First-principles data

DFT-PBEsol run on LaFe4Sb12 [Im-3] finished: V/N = 21.8 Å3/atom
DFT-PBEsol run on Pb2SnSe3 [I4/mmm, #139], at p = 4 GPa finished: V/N = 26.0 Å3/atom
DFT (LDA) run on Al2NP [P-6m2, #187] finished: V/N = 19.1 Å3/atom
r2SCAN+D3(BJ) run on NbMoSe3Te [P3m1, #156] finished: V/N = 22.5 Å3/atom
DFT-r2SCAN run on sodium bismuth disulfide [P4/mmm, #123], at p = 2 GPa finished: V/N = 22.1 Å3/atom
rigid-ion Morse (force field) run on rocksalt magnesium monoxide, -0.8% (001) biaxial strain finished: V/N = 9.4 Å3/atom [experimental value: unstrained MgO (Fm-3m): volume = 9.35 Å³/atom (300 K, diffraction)]
EAM (force field) run on FeCo2Pd [Pmm2, #25] finished: V/N = 12.2 Å3/atom
PET-OMat-S (machine-learned potential) run on Ba2LaFeO6 [Fm-3m] finished: V/N = 15.3 Å3/atom
rigid-ion Morse (force field) run on θ-aluminum(III) oxide, +0.5% (001) biaxial strain finished: V/N = 9.0 Å3/atom [experimental value: unstrained Al2O3 (C2/m): volume = 9.37 Å³/atom (diffraction)]
MACE-MPA-0 (machine-learned potential) run on Ti2MnFe [P4/mmm] finished: V/N = 13.0 Å3/atom
SevenNet-l3i5 (machine-learned potential) run on Mg7La [P4/mmm], -1% biaxial strain in the (001) plane finished: V/N = 25.4 Å3/atom
MACE-MPA-0 (machine-learned potential) run on akimotoite (magnesium metasilicate) [R-3, #148], at p = 2.5 GPa finished: V/N = 8.9 Å3/atom [experimental value: MgSiO3 (R-3) at ambient pressure: volume = 8.75 Å³/atom (diffraction)]
PET-OMAD-S (machine-learned potential) run on In4PSb3 [P3m1], +1.6% biaxial strain in the (0001) plane finished: V/N = 32.9 Å3/atom
DFT-PBE run on YScBN3 [Pm, #6] finished: V/N = 13.1 Å3/atom
DFT-PBE run on Nb3AlN4 [Pm-3m, #221] finished: V/N = 10.5 Å3/atom
LAK run on cubic hafnium(IV) oxide, at p = 16 GPa finished: V/N = 10.3 Å3/atom [experimental value: HfO2 (Fm-3m) at ambient pressure: volume = 11.15 Å³/atom (diffraction)]